MgHg2ZnTe4 in P3m1, +1.12% shear strain between [11-20] and [0001] by PET-OMat-S (machine-learned potential) -> wavenumber of the lowest-lying optical phonon at the Brillouin zone centre (negative if imaginary) 19.44 1/cm
LaOs2Si2 in I4/mmm by DFT (PBEsol) -> room-temperature resistivity 17 μΩ cm
BaSr2Zr3O9 in P4/mmm by HSE06 hybrid DFT (remark: doubtful) -> formation energy from the elements -3.4 eV atom⁻¹
AlGa5Te6 in Cm by r2SCAN+D3(BJ) -> formation energy from the elements -0.4 eV atom⁻¹
ScBiO3 in R-3, at 2 GPa by r2SCAN meta-GGA -> static εr 35
Ta3Ru in Fm-3m, on the lattice of Ta3Nb by HSEsol -> density of states within about 0.2 eV of the Fermi energy 0.630 states/eV per atom, mean Fermi velocity ⟨vF⟩ 4.655 10⁵ m/s
V₃B₄ in Immm, no. 71, constrained to the Mo₃B₄ lattice by HSE06 hybrid DFT -> wavenumber of the lowest-lying optical phonon at the Brillouin zone centre (negative if imaginary) 195.6 1/cm
Ta₂Ca₂BaO₈ in R3m, no. 160 by r2SCAN meta-GGA -> mean electronic dielectric constant ε∞ 3.436, mean long-wavelength refractive index 1.854, double refraction (ne − no) 0.056
CoTiGe in P6̄2m, no. 189, (0001) in-plane biaxial strain of +1.2% by r2SCAN meta-GGA (remark: doubtful: the cells may be in different spin or electronic states, so their differences needn't come from the stated change) -> density of states within about 0.2 eV of the Fermi energy 0.500 states/eV per atom, spin polarisation near the Fermi level -29.92 %, maximum local spin moment 1.141 μ_B, strain-induced change in total energy -4.743 meV atom⁻¹, mean in-plane stress σ∥ (positive = tensile) -2.679 GPa
Al₄In₂N₅P in P3m1, no. 156 by revTPSS -> cell volume per atom 14 Å³/atom
B1 CaO by r2SCAN meta-GGA -> cell volume per atom 14 Å³/atom [expt.: volume = 13.92 Å³/atom (298 K, diffraction)]
wurtzite InP in P6₃mc, no. 186, +1% [11̄00] uniaxial strain by Vashishta (force field) -> cell volume per atom 26 Å³/atom [expt.: unstrained InP (F-43m): volume = 25.03 Å³/atom (diffraction)]
AuPd₂Lu in C2/m, no. 12 by r2SCAN meta-GGA -> lattice constant a 5.881 angstrom, unit-cell edge length b 5.879 angstrom, c 3.974 angstrom, volumetric mass density 14.14 g/cm3, ⟨dNN⟩ 2.875 angstrom, average distance d_avg from Au to the 12 nearest atoms 2.897 angstrom
α-GaN, +2.4% [112̄0] uniaxial strain by HSE06 hybrid DFT -> cell volume per atom 12 Å³/atom [expt.: unstrained GaN (P63mc): volume = 11.52 Å³/atom (diffraction)]
Bi3InSe3Te3 in R3m by rVV10 (remark: without LO-TO splitting) -> highest Γ-point phonon frequency 154 1/cm
PbO₂ in C2/m, no. 12 by SCAN (remark: doubtful: it includes the strain energy of another functional's geometry) -> formation energy from the elements -0.9 eV atom⁻¹ [expt.: PbO2 (tetragonal, P42/mnm): formation enthalpy = -277.4 kJ/mol (298 K)]